{"compound": "NiAs-type NiTe", "method": "r2SCAN", "E_f [eV per atom]": -0.15, "expt.": "formation enthalpy -8.52 kcal/mol, or -0.185 eV/atom (NiAs type, 298 K)"}
{"compound": "Ca2Bi2O5", "space_group": "P-1", "method": "r²SCAN+rVV10", "E_f [eV per atom]": -2.22}
{"compound": "LaAs2", "space_group": "P21/c", "method": "r²SCAN+rVV10", "E_f [eV per atom]": -1.25}
{"compound": "TiSe2", "space_group": "Fd-3m", "method": "r²SCAN+rVV10", "E_f [eV per atom]": -1.28}
{"compound": "Li2C2", "space_group": "Immm", "method": "r²SCAN+rVV10", "E_f [eV per atom]": -0.07, "expt.": "formation enthalpy -59.4 kJ/mol, or -0.154 eV per atom (give or take 0.022, at 298 K, from the heat of hydrolysis)"}
{"compound": "Rh4SnSb", "space_group": "Pmn21", "method": "r2SCAN", "E_f [eV per atom]": -0.37}
{"compound": "beta-HgS", "space_group": "F-43m", "method": "HSE06", "E_f [eV per atom]": -0.25, "expt.": "formation enthalpy -53.6 kJ/mol, or -0.278 eV/atom (metacinnabar, 298.15 K)"}
{"compound": "Ta2W", "space_group": "I4/mmm", "system": "no spin", "method": "r2SCAN", "E_f [eV per atom]": -0.08}
{"compound": "Au2InGa2", "space_group": "P-3m1", "method": "r²SCAN+rVV10", "E_f [eV per atom]": -0.17}
{"compound": "AgPN2", "space_group": "I-42d", "method": "r2SCAN", "E_f [eV per atom]": -0.17}
{"compound": "GeSbSe", "space_group": "C2/m", "method": "rev-vdW-DF2", "E_f [eV per atom]": -0.06}
{"compound": "LaYPd4", "space_group": "F-43m", "method": "r2SCAN", "E_f [eV per atom]": -0.80}
{"compound": "Sc3As2Se", "space_group": "Immm", "method": "r2SCAN", "E_f [eV per atom]": -1.72}
{"compound": "Y2AuGa3", "space_group": "P3m1", "method": "r2SCAN", "E_f [eV per atom]": -0.82}
{"compound": "LiSn4Se5", "space_group": "I4/m", "method": "r2SCAN", "E_f [eV per atom]": -0.57}
{"compound": "triclinic CaGe2O5", "method": "r²SCANh", "E_f [eV per atom]": -2.30}
{"compound": "Ag2MgGeO4", "space_group": "Pmn21", "method": "r2SCAN", "E_f [eV per atom]": -1.47}
{"compound": "Ca4Au5Ge3", "space_group": "Cm", "method": "r²SCAN+rVV10", "E_f [eV per atom]": -0.78}
{"compound": "BaY2ZnO5", "space_group": "Pnma", "method": "r²SCAN+rVV10", "E_f [eV per atom]": -3.23}
{"compound": "La3RhSe2", "space_group": "Immm", "method": "r2SCAN", "E_f [eV per atom]": -1.74}
{"compound": "scheelite-type CaWO4", "method": "HSE06", "E_f [eV per atom]": -2.67, "expt.": "formation enthalpy -1645.2 kJ/mol (single crystal, 298 K)"}
{"compound": "Ba4GaI3", "space_group": "P2/c", "method": "r²SCAN+rVV10", "E_f [eV per atom]": -1.34}
{"compound": "Gd3CuO6", "space_group": "P-1", "method": "PBEsol", "E_f [eV per atom]": -2.80}
{"compound": "YBi3S6", "space_group": "P21/m", "method": "r²SCAN+rVV10", "E_f [eV per atom]": -0.93}